Calculated properties

cubic ScHfMo4 in F-43m, #216, at 10 gigapascals; HISS; computed band gap 0.00 eV
monoclinic Ca2Ge2PAs3 in C2, #5; r2SCAN (remark: without LO-TO splitting); ω_max(Γ) 383 cm-1
palmierite-type Ba3Nb2O8, (0001) plane strained biaxially by -0.8%; HSE06+BSE; electron–hole binding energy of the lowest direct excitonic state 1.227 eV; energy of the first bright exciton 5.107 eV; BSE refractive index at 589 nm 2.000
GaAl3Sb2As2 in Pmm2; PET-MAD-S 1.6 (machine-learned potential); average volume per atom 26.0 Å^3/atom
MnP-type PtGe in Pnma, #62; r2SCAN; average volume per atom 16.4 Å^3/atom [expt.: volume 16.14 Å³/atom (diffraction)]
trigonal CaMg5P4 in P-3m1, #164, (0001) plane strained biaxially by +2.4%; DD-r2SCANH; computed band gap 2.09 eV
hexagonal AlB2 in P6/mmm, #191; r2SCAN-L; average volume per atom 8.4 Å^3/atom
tetragonal Ca2InGaN2 in P4mm, #99, at 6 gigapascals; HSE06; computed band gap 0.00 eV
cubic Mo3WO8 in Pm-3m, #221; r2SCAN; density 8.325 g/cm3; mean nearest-neighbour distance 2.131 Å; cell length a 4.927 Å; avg. distance from Mo to its 8 NNs 2.135 Å; avg. distance from W to its 8 NNs 2.130 Å
tetragonal Ga2AlNAs2 in I-4m2, #119; r2SCAN; electron effective mass m* 0.07 m_0
cubic K2LiGaF6 in Fm-3m, #225; PBEsol; formation enthalpy -2.87 eV/atom
orthorhombic Ti2VMoN2 in Imm2, #44; HISS; average volume per atom 11.5 Å^3/atom
tetragonal Ti2FeIr2PdAl2 in P-4m2, #115; SevenNet-l3i5 (machine-learned potential) (remark: without LO-TO splitting); ω_max(Γ) 316 cm-1
orthorhombic Sc2NiAs in Amm2, #38; LDA; average volume per atom 16.5 Å^3/atom
β-Ge3N4; PBEsol; lowest zone-centre optic mode frequency (negative when imaginary) 105.5 cm-1; average κ_L at 300 K 48.22 W/mK; lattice thermal conductivity κ_⊥ (normal to c) at 300 K 29.45 W/mK; κ_L,c(300 K) 85.76 W/mK; direction-averaged lattice contribution to the thermal conductivity at 300 K with every element isotopically pure 54.78 W/mK
Be3N2 in P63/mmc, -1.2% biaxial strain in the (0001) plane; PET-OMAD-S (machine-learned potential) (remark: without LO-TO splitting); ω_max(Γ) 1073 cm-1
trigonal FrK2F3 in P-3m1, #164; HSE06; formation enthalpy -2.70 eV/atom
monoclinic RbTaSCl4 in C2, #5; HSE06; computed band gap 3.47 eV
monoclinic TiAg2Al3 in Pm, #6; r2SCAN; density 5.863 g/cm3; mean nearest-neighbour distance 2.692 Å; cell length a 4.399 Å; cell length b 3.136 Å; lattice constant c 7.243 Å; ∠(a, c) of the conventional cell 102.4 degrees
trigonal ZrWS2Te2 in P3m1, #156; rev-vdW-DF2; electronic DOS in a window of about ±0.2 eV centered on the Fermi energy 0.494 states/eV per atom
tetragonal Cu4PtAl5 in P4/mmm, #123; PBEsol; lowest zone-centre optic mode frequency (negative when imaginary) 64.55 cm-1
tetragonal InPO4 in I41/amd, #141; r2SCAN+rVV10; computed minimum direct band gap 4.042 eV
rock-salt ScN, +1.5% [111] uniaxial strain; PET-MAD-S 1.6 (machine-learned potential); lowest zone-centre optic mode frequency (negative when imaginary) 353.2 cm-1
Sc3Au in Pm-3n; r2SCAN+SOC; average volume per atom 20.7 Å^3/atom
triclinic TlTeS in P1, #1; r2SCAN; formation enthalpy -0.24 eV/atom
orthorhombic TiTaW2Si2 in Fmm2, #42; PBEsol; average volume per atom 14.8 Å^3/atom
Ir, (111) plane strained biaxially by -0.8%; HSEsol; computed band gap 0.00 eV [expt.: unstrained Ir (fcc, Fm-3m): band gap 0 eV (a metal, no gap)]
tetragonal MgHg2Zn2Se5 in I-4m2, #119; r2SCAN (remark: without LO-TO splitting); ω_max(Γ) 316 cm-1
orthorhombic Li2MgCl2Br2 in Cmmm, #65; PBEsol; B_0 25 GPa
orthorhombic In3PAs2 in Imm2, #44; HSE06; computed band gap 0.69 eV [expt.: In3PAs2 (alloy, F-43m): band gap 0.7 eV (0 K, transmission edge and photoluminescence)]
tetragonal SrCu2O2 in I41/amd, #141, +1% [001] uniaxial strain; optB86b-vdW; average volume per atom 14.6 Å^3/atom
monoclinic SrCu2SiSe2Te2 in C2, #5, at the lattice parameters of BaCu2SiSe2Te2; DSH; computed minimum direct band gap 2.674 eV